ScGaAl2P4 (space group P4/mmm), +3% biaxial strain in the (001) plane, other dimensions held by r2SCAN => density of states within about 0.2 eV of the Fermi energy 0.264 states/eV per atom, ⟨σ∥⟩ (tension positive) 6.165 GPa
IrNi2Au (space group Pmmm), at 4.5 GPa by MS2 => density of states within about 0.2 eV of the Fermi energy 1.019 states/eV per atom, Fermi-surface average of vF 3.033 10⁵ m/s, degree of spin polarisation around EF -6.13 %, maximum atom-resolved spin moment 0.621 μB
Co4N (space group P-43m, #215) by r2SCAN => density of states within about 0.2 eV of the Fermi energy 0.895 states/eV per atom, degree of spin polarisation around EF -63.39 %, maximum atom-resolved spin moment 1.380 μB; vs experiment: Co4N (Pm-3m): ordered moment 1.48 μB (film, for Co, 300 K, XMCD)
GePb3C3Sn (space group P3m1, #156) by rVV10 => density of states within about 0.2 eV of the Fermi energy 0.226 states/eV per atom
La2Pd3IrSn4 (space group P4mm, #99) by r2SCAN => density of states within about 0.2 eV of the Fermi energy 0.543 states/eV per atom
A15 Zr3Hg by revPBE => density of states within about 0.2 eV of the Fermi energy 0.732 states/eV per atom
RuNbN (space group P3m1, #156) by r2SCAN => density of states within about 0.2 eV of the Fermi energy 0.654 states/eV per atom, Fermi-surface average of vF 4.451 10⁵ m/s
AuAg (space group R-3m, #166) by LDA => density of states within about 0.2 eV of the Fermi energy 0.262 states/eV per atom, Fermi-surface average of vF 13.98 10⁵ m/s, polycrystalline shear modulus in the Voigt-Reuss-Hill approximation 32.91 GPa, polycrystalline Young's modulus (Hill) 92.46 GPa, Poisson's ratio from the Hill-averaged bulk and shear moduli 0.405, polycrystalline longitudinal sound velocity 3.645 km/s